CsNiO2 (Pbca, #61); r2SCAN+U; density 5.26 g/cm3; E_hull (compound itself excluded from the hull) 79 meV/atom
MgSnAsP (Cc, #9); hybrid DFT (HSE06); theoretical min. direct gap 1.64 eV
LaMg2NbN4 (I-42m, #121); r2SCAN with independent particles and HSE06's gap, at long wavelengths; static birefringence Δn (IPA) 0.054; independent-particle refractive index in the long-wavelength limit 2.49
Ti4NbC3N2 (I4/mmm, #139); isotropic Eliashberg theory in r2SCAN; superconducting critical temperature Tc (isotropic Migdal–Eliashberg, r2SCAN, with any spin–orbit coupling correction) 7.9 K
ScZr2B4C (R-3m); DFT (r2SCAN); electrical resistivity of a square nanowire 8 nm wide at 300 K (r2SCAN) 27.8 micro-ohm cm
ZnSb2 (Pna21, #33); r2SCAN+rVV10; lattice thermal conductivity along the most conductive direction at 300 K (BTE, r2SCAN) 7.66 W/(m·K)
LiYVWO6 (R3, #146); r2SCAN+U; theoretical min. direct gap 1.11 eV; theoretical electronic band gap Eg with SOC included 1.02 eV
NaCu3Sn2O6 (C2/m), temperature: 300, grain: 50; Boltzmann equation in PET-MAD, on a structure that the potential relaxed and DFT didn't; average phonon thermal conductivity at 300 K from Boltzmann transport with an ML potential 11.97 W/(m·K); lattice thermal conductivity (LTC) along the highest-LTC direction, MLFF-based BTE, 300 K 19.78 W/(m·K); lattice contribution to the thermal conductivity at 300 K, minimized over direction (Boltzmann equation, ML interatomic potential) 6.80 W/(m·K); ratio of κL along the most conductive direction to that along the least conductive at 300 K (Boltzmann transport, ML interatomic potential) 2.91; MLIP-BTE average κ_lat at 300 K with no isotope scattering 12.21 W/(m·K); MLIP-BTE average phonon linewidth normalized by frequency at 300 K 1.75 %
K4Ca3LaMn8Sn4Sb4 (P4mm); DFT (r2SCAN); mean atomic volume 27.5 Å3/atom
silver(I) arsenate (Pmn21, #31); hybrid DFT (HSE06); magnetic moment 0.00 μB/atom
CsGaSb4 (Pnma, #62); r2SCAN+rVV10; formation enthalpy -0.34 eV/atom
SbSiTe3 (C2/m, #12); HSE06+D3; theoretical E_gap 0.66 eV; vs lab value: SbSiTe3 (R-3): band gap 0.6 eV (powder, optical absorption edge)
Y2MoO6 (P2/c, #13); r2SCAN+U; magnetic moment 0.00 μB/atom
orthorhombic zinc tin nitride (Pna21, #33), temperature: 300; Boltzmann equation in r2SCAN+rVV10; direction-averaged lattice thermal conductivity κL at 300 K from dispersion-corrected r2SCAN 48.1 W/(m·K); minimum principal component of κph(300 K) from the BTE at the r²SCAN level 47.23 W/(m·K); ratio of largest to smallest principal lattice thermal conductivity at 300 K from the phonon Boltzmann equation at the r²SCAN level 1.05; mean relative phonon linewidth at 300 K (BTE, r2SCAN) 0.38 %; relative coherence contribution to the lattice thermal conductivity at 300 K (BTE, r2SCAN) 0.40 %
Co7Ni8Ga (Cmmm, #65); DFT (r2SCAN); formation enthalpy -0.02 eV/atom
YMg5Al9C10 (Cm, #8); r2SCANh, of the electrons alone, at long wavelengths; linear birefringence 0.238; RI 2.754